When a neutral Cu vacancy (VCu) in L10 CuNi (Ni-rich environment, 32 atoms per supercell) is calculated with DFT (PBEsol), the ΔEf is 1.84 eV. We ran rSCAN on the (11-20) surface of AsB2Sb (No. 160) (3.5 Å thin film) and found that its theoretical VBM–CBM gap is 1.26 eV. We ran DFT-LDA on the (010) surface of CCsN (No. 38) (8.6 Å thin film) and found that its ionization energy is 5.89 eV. We ran DFT (PBE) on the (100) surface of FeNiPt (No. 44) (5.4 Å thin film) and found that its specific surface energy is 2.07 J m-2. When half-Heusler NiSbZn is calculated with DFT (PBEsol), the lattice constant a is 5.856 Å. We ran r2SCAN+rVV10 on P replacing Se (PSe) in a sheet of NbSSe (x_P = 14.3%) (remark: doubtful) and found that its work function φ is 5.99 eV. When a sheet of Ge2Sb2Se5 (P-3m1) (2 layers) is calculated with DFT-LDA, the ionization energy is 5.23 eV. When Ru substituting for Re (site 2 of 4) in MoRe2Se4 (P1) (1 in 8) is calculated with DFT (PBEsol) (remark: doubtful: the moment doesn't fit the electron count, so bands are partly filled on this k-mesh), the total magnetization of the cell is 0.517 μB and the largest atomic spin magnetic moment is 0.186 μB. When Ga2MgSc2 (No. 127) is calculated with DFT (PBEsol), the lattice constant a is 7.214 Å, the unit-cell parameter c is 3.726 Å, the density is 4.345 g/cc, the avg. NN distance rNN is 2.688 Å and the shortest nearest-neighbor distance is 2.516 Å. In experiments on it, a = 7.158, c = 3.917 Å (293 K, diffraction). We ran DFT (PBEsol) on Ga4PSb3 (No. 38) and found that its volume is 26.3 A^3/atom. When diiron phosphide (Fe2P) (No. 189) is calculated with DFT (PBEsol), the largest atomic spin magnetic moment is 2.062 μB. Experiment gives it an ordered moment of 1.7 μB (single crystal, for Fe, 77 K, polarized neutron diffraction at liquid-nitrogen temperature). We ran SCAN on V substituting for Sn in Cd2Sn2GeO8 (P-1) (1 in 4) and found that its total magnetization of the cell is 1 μB and its largest atomic spin magnetic moment is 1.008 μB. When the (0001) surface of hcp copper (4.1 Å thin film) is calculated with CHGNet 0.3.0 (machine-learned potential), the specific surface energy is 0.91 J m-2. Experimentally, Cu (Fm-3m) has a mean surface energy of 1.6 J/m² (solid just below melting point, approximate). We ran rSCAN on a neutral Na interstitial (Na_i) in Cl5KNa4 (No. 12) (simulation box of 30 atoms) (remark: doubtful: the moment doesn't fit the electron count, so bands are partly filled on this k-mesh) and found that its total magnetization of the cell is 0.556 μB and its largest atomic spin magnetic moment is 0.018 μB. We ran PET-MAD-S 1.6 (machine-learned potential) on SeTeZn2 (No. 156) and found that its highest phonon frequency at q = 0 for the cell used in the calculation is 212.6 cm-1. We ran DFT-LDA on the (11-20) surface of AlCu (No. 166) (6.9 Å thin film) and found that its density of states N(E) averaged over approximately EF ± 0.2 eV is 0.379 states/eV per atom. When a sheet of TaWS2Se2 (Cm) (1 layer) is calculated with PBE+D3(BJ), the density of states N(E) averaged over approximately EF ± 0.2 eV is 0.582 states/eV per atom. We ran DFT (PBE) on the (110) surface of half-Heusler TiPtGe (F-43m) (10.4 Å film) and found that its ionization energy is 4.07 eV. We ran rev-vdW-DF2 on the (10-10) surface of hexagonal GePd2 (17.3 Å thin film) and found that its density of states N(E) averaged over approximately EF ± 0.2 eV is 0.259 states/eV per atom. When the (100) surface of AgIn (No. 12) (12.2 Å thin film) is calculated with DFT (PBEsol) (remark: doubtful: it includes the strain energy of another functional's geometry), the specific surface energy is 0.72 J m-2. We ran DFT (PBEsol) on BaO6SrTiZr (No. 47) and found that its CBM effective mass is 0.59 m_0. We ran MACE-MPA-0 (machine-learned potential) on the (100) surface of scandium oxide (Sc2O3) (No. 12) (11.3 Å thin film) and found that its specific surface energy is 1.00 J m-2. When tiemannite (mercury selenide) is calculated with DFT (PBEsol), the highest phonon frequency at q = 0 for the cell used in the calculation is 167.1 cm-1. We ran rev-vdW-DF2 on neutral Bi on the Sb site (BiSb) in a sheet of BiGeSbSe4 (28-atom supercell, referenced to the pure elements) and found that its ΔEf is -0.27 eV. We ran HSE06@PBE on a 2D sheet of tin monoxide (SnO) (No. 31) (3 ML) and found that its theoretical VBM–CBM gap is 2.63 eV. In the lab, SnO (P4/nmm) shows an optical gap of 4.2 eV (nanostructure, 1 layer, electron energy-loss onset). When GeSi (No. 1) is calculated with DFT-LDA, the theoretical VBM–CBM gap is 0.00 eV. As measured, Si0.5Ge0.5 (alloy, amorphous) has an optical gap of 1.45 eV (film, hydrogenated a-Si,Ge:H, about 50 at.% Ge, glow discharge, Tauc plot). When a neutral O vacancy (next to 1 O, 2 Si and 1 Sn) in SnSi3O8 (Cmmm) (24-atom cell) is calculated with AM05, the theoretical largest Eg near the Fermi energy is 2.731 eV and the theoretical occupied-unoccupied gap is 2.731 eV. We ran DFT (PBEsol) on the (110) surface of L10 PdNi (P4/mmm) (7.5 Å film) and found that its net magnetic moment μ is 0.55 μ_B/atom. When Br6FeNi2 (No. 12) is calculated with DFT (PBEsol), the net magnetic moment μ is 0.89 μ_B/atom. When Bi replacing Ge (BiGe) in GeSi5 (No. 164) (1 out of 6) is calculated with DFT (PBE), the ΔE_sub is 1.71 eV. We ran rev-vdW-DF2 on GePb3SSeTe2 (No. 25) (remark: doubtful: it includes the strain energy of another functional's geometry) and found that its enthalpy of formation is -0.42 eV per atom. When Sn replacing Sb (SnSb) (next to 1 Cd and 3 In) in CdInSb2Sr (No. 156) (x_Sn = 8.33%) is calculated with PBEsol+D3(BJ), the density of states N(E) averaged over approximately EF ± 0.4 eV is 0.277 states/eV per atom.